GaAgSe$_{2}$ (space group No. 115), constrained to the AgAlSe$_{2}$ lattice by DFT-HSE06 -> computed lowest direct band-gap energy E$_{dir}$ 0.970 eV [measured: unstrained GaAgSe2 (I-42d): band gap 1.79 eV]
MgNa$_{2}$SiSe$_{4}$ (space group No. 121) by LDA+SOC -> computed lowest direct band-gap energy E$_{dir}$ 2.112 eV
Al$_{2}$Se$_{5}$ (space group No. 87), biaxially strained by +1% in the (001) plane by TASK -> computed lowest direct band-gap energy E$_{dir}$ 2.461 eV
Zn$_{4}$BeSSe$_{4}$ (space group No. 160) by DFT-HSE06 -> computed lowest direct band-gap energy E$_{dir}$ 2.741 eV, reciprocal of the direction-averaged inverse hole effective mass 0.345 mₑ
NaBiF4 (space group I41/amd), on the lattice of AgBiF4 by DFT (LDA) -> computed lowest direct band-gap energy E$_{dir}$ 4.593 eV
Mg$_{5}$CaSb$_{4}$ (space group No. 164) by DFT-r2SCAN -> computed lowest direct band-gap energy E$_{dir}$ 1.759 eV
Ta$_{2}$O$_{5}$ (space group No. 65), [100]–[010] shear strain: +1.8% by rev-vdW-DF2 -> computed lowest direct band-gap energy E$_{dir}$ 2.981 eV [measured: unstrained Ta2O5 (Amm2): band gap 4.0 eV (powder, diffuse reflectance)]
wurtzite CdSe by r2SCAN0 -> computed lowest direct band-gap energy E$_{dir}$ 2.489 eV [measured: band gap 1.74 eV (α, 298 K)]
KO2Cl (space group Cmcm) by HISS+SOC -> computed lowest direct band-gap energy E$_{dir}$ 5.666 eV
CsPbInCl6 (space group P312), -1.6% uniaxial strain along [11-20] by DFT-HSE06 -> computed lowest direct band-gap energy E$_{dir}$ 4.806 eV, strain energy per atom 0.311 meV per atom, σ (uniaxial, tension positive) -0.162 GPa
BiInSb2S6 (space group Cm) by HSE06+D3(BJ) -> computed lowest direct band-gap energy E$_{dir}$ 1.674 eV
Al$_{2}$InAs$_{2}$Sb (space group No. 6) by WC (remark: doubtful: the gap is so narrow that the bands may be crossed or inverted) -> computed lowest direct band-gap energy E$_{dir}$ 0.134 eV